Calculated properties

Cl4Cu3Rb in C2, no. 5 was studied in r2SCAN+rVV10, where its net magnetic moment μ equals 0.00 μ_B/atom.
Within PBEsol, BaSi2Zn2 in I4/mmm, no. 139 is found to have a mean atomic volume of 19.7 Å3/atom.
Within G0W0@r2SCAN, O4SbSc in P2/c, no. 13 is found to have a min. E_g^dir (G0W0, r2SCAN start) of 5.31 eV and a G₀W₀/r²SCAN gap difference E_g(direct) − E_g(fundamental) of 0.04 eV.
a c-BN(110) slab (another termination) was studied in r2SCAN, where its γ_surf equals 2.98 J/m2.
Within DD-r2SCANH with spin-orbit coupling, Cu4S4Ti in P-43m, no. 215 is found to have a difference between the lowest direct and fundamental band gaps (E_dir − E_g) in DD-r2SCANH of 0.15 eV.
cubic perovskite CsF3Hg was studied in r2SCAN+rVV10, where its crystal density equals 6.85 g cm⁻³, its energy above the convex hull of competing phases equals -16 meV per atom and its atomization energy per atom equals 3.09 eV atom⁻¹.
Within HSE06, Zn2As2O7 in C2/m is found to have a mean atomic volume of 12.0 Å3/atom. When Zn2As2O7 (C2/c) is measured, the volume is 12.13 Å³/atom (240 K, diffraction).
Within a fit to the RPA's screening (on r2SCAN's bands), I2Pb in Pnnm, no. 58 is found to have a screening wavenumber of 1.09 Å⁻¹.
Within r2SCAN, Li2O4SiZn in I-42m, no. 121 is found to have a mean atomic volume of 10.0 Å3/atom.
Within Boltzmann equation in PET-MAD, on a structure that the potential relaxed and DFT didn't, GeSi in Pmma (temperature: 300) is found to have a ratio of coherences' conductivity κ_C to total lattice thermal conductivity at 300 K (Boltzmann equation, machine-learned force field) of 0.0 %, a 4ph share of the total scattering rate of heat-carrying phonons at 300 K (phonon BTE with an ML potential) of 6 % and a phonon mean free path at 50% cumulative lattice thermal conductivity at 300 K (BTE, machine-learning potential) of 353.5 nm.
O6ScTaTi in P42nm, no. 102 was studied in r2SCAN (remark: without LO-TO splitting), where its top zone-centre optical mode equals 841 cm-1.
Within anisotropic Eliashberg theory in PBEsol, LaAcTe in I4/mmm is found to have a superconducting transition temperature from anisotropic Eliashberg theory of 4.2 K.
Hg5Ti3Zr in I4mm, no. 107 was studied in r2SCAN+rVV10, where its mean atomic volume equals 19.2 Å3/atom.
Within r2SCAN, BiO4Pa in I41/amd, no. 141 is found to have an ε_s of 47.1.
Within r2SCAN+rVV10, from the optical spectrum, BLiOs in P4/nmm, no. 129 is found to have an intraband plasma frequency of 3.32 eV.
Within r2SCAN, Li2TmZn4 in P63/mmc is found to have a mean atomic volume of 16.7 Å3/atom.